{"compound": "Mo3N4S7Cl4", "space_group": "P1", "method": "r²SCAN+rVV10", "calculated direct band gap [eV]": 2.06}
{"compound": "YTiSi", "space_group": "P4/nmm", "system": "no spin", "method": "r²SCAN+D4", "ΔEf [eV per atom]": -0.72}
{"compound": "Eu2SF2", "space_group": "P-3m1", "method": "r²SCAN+rVV10", "net magnetic moment μ [μ_B/atom]": 2.80}
{"compound": "Be7BAs3", "space_group": "R3m", "method": "DFT-r2SCAN", "ΔEf [eV per atom]": -0.04}
{"compound": "LiYTe2", "space_group": "I41/amd", "method": "DFT-r2SCAN", "elastic shear modulus [GPa]": 25, "Young's modulus of elasticity [GPa]": 62}
{"compound": "CaMgTe2", "space_group": "Pna21", "method": "DFT-r2SCAN", "mean atomic volume [Å^3/atom]": 36.0}
{"compound": "K2Al2Si3O10·2H2O", "space_group": "Fdd2", "method": "DFT-HSE06", "calculated band-gap energy [eV]": 6.69}
{"compound": "NiPSe3", "space_group": "C2/m", "method": "r²SCAN+rVV10", "volumetric mass density [g/cm^3]": 5.05, "atomisation energy per atom [eV per atom]": 3.59}
{"compound": "Tl3TaS4", "space_group": "R32", "method": "DFT-r2SCAN", "mean atomic volume [Å^3/atom]": 34.0, "experimental value": "Tl3TaS4 (I-43m): volume = 28.20 Å³/atom (diffraction)"}
{"compound": "Cs2AgBiBr6", "space_group": "Fm-3m", "method": "rev-vdW-DF2", "mean atomic volume [Å^3/atom]": 36.0}
{"compound": "dirubidium tungstate", "space_group": "C2/m", "method": "r²SCAN+rVV10", "net magnetic moment μ [μ_B/atom]": 0.00}
{"compound": "ScHfNiC3", "space_group": "P4/nmm", "method": "DFT-r2SCAN", "volumetric mass density [g/cm^3]": 8.04, "energy relative to competing phases [meV/atom]": 26, "atomisation energy per atom [eV per atom]": 6.91, "D(EF) [per eV per atom]": 0.24}